First-principles data

SrTiO3 [P63/mmc], +2.4% biaxial strain in the (0001) plane
functional: PET-OMAD-S (machine-learned potential)
volume: 12.6 Å³/atom
experiment: unstrained SrTiO3 (Pm-3m): volume 11.91 Å³/atom (diffraction)

Pt [Fm-3m]
functional: GGA-PBE
volume: 15.6 Å³/atom
experiment: volume 15.09 Å³/atom (diffraction)

LaAl$_3$O$_6$ [R3, No. 146]
functional: GGA-PBE
volume: 10.3 Å³/atom

Hf$_3$ZrCN$_3$ [R3m, No. 160], +1% axial strain in the [0001] direction
functional: GGA-PBE
volume: 12.1 Å³/atom

AlMoN$_2$ [P$\bar{3}$m1, No. 164]
functional: PET-OMat-S (machine-learned potential)
volume: 9.3 Å³/atom

InBN$_2$ [P$\bar{6}$m2, No. 187]
functional: rev-vdW-DF2
volume: 15.2 Å³/atom

In2NAs [R3m], +1.5% biaxial strain in the (11-20) plane
functional: GGA-PBE
volume: 22.7 Å³/atom

Ru$_5$Pt$_3$ [Pmm2, No. 25], +1% axial strain in the [100] direction
functional: PET-OMAD-S (machine-learned potential)
volume: 14.0 Å³/atom

ordered Hf$_{0.6}$Zr$_{0.4}$N [I4/mmm, No. 139]
functional: DFT-LDA
volume: 11.3 Å³/atom

B27 titanium monosilicide, -1% axial strain in the [010] direction
functional: GGA-PBEsol
volume: 14.4 Å³/atom

ordered Sn$_{0.75}$Si$_{0.25}$O$_2$ [Cmmm, No. 65], external pressure of 20 GPa
functional: r²SCAN
volume: 10.2 Å³/atom

PdPt$_3$ [P4/mmm, No. 123]
functional: PET-OMat-S (machine-learned potential)
volume: 15.5 Å³/atom

β-HgS [F-43m]
functional: SevenNet-0 (machine-learned potential)
volume: 27.1 Å³/atom
experiment: volume 25.05 Å³/atom (diffraction)

chalcopyrite CuGaSe2 [I-42d], +3% biaxial strain in the (001) plane
functional: WC
volume: 22.6 Å³/atom
experiment: unstrained CuGaSe2 (I-42d): volume 21.76 Å³/atom (293 K, diffraction)

ordered Mg$_{0.2}$Cd$_{0.8}$Ag [P4/mmm, No. 123], -2% biaxial strain parallel to (110)
functional: r²SCAN
volume: 18.1 Å³/atom

ZrTaSi [Pnma, No. 62]
functional: GGA-PBEsol
volume: 17.6 Å³/atom

ordered RbMg$_{0.5}$Zn$_{0.5}$F$_3$ [P4/mmm, No. 123], -0.75% biaxial strain parallel to (001)
functional: PET-OMAD-S (machine-learned potential)
volume: 13.5 Å³/atom

FeSn$_3$O$_2$F$_{10}$ [C2/m, No. 12]
functional: PBE+U
volume: 13.5 Å³/atom

ordered SrHf$_{0.5}$Ti$_{0.5}$O$_3$ [Amm2, No. 38], -1.5% axial strain in the [010] direction
functional: GGA-PBEsol
volume: 12.8 Å³/atom

PdNiGe$_2$ [Pmn2$_1$, No. 31], +3.6% biaxial strain parallel to (001)
functional: SevenNet-0 (machine-learned potential)
volume: 15.3 Å³/atom

Mo$_6$PtNi [P4/mmm, No. 123]
functional: PBE+rVV10L
volume: 14.9 Å³/atom

Be$_2$MnCo [Fm$\bar{3}$m, No. 225]
functional: GGA-PBEsol
volume: 9.0 Å³/atom

EuNi2Ge2 [I4/mmm]
functional: SevenNet-0 (machine-learned potential)
volume: 17.2 Å³/atom

ordered ZnS$_{0.5}$Se$_{0.5}$ [R$\bar{3}$m, No. 166]
functional: rev-vdW-DF2
volume: 17.9 Å³/atom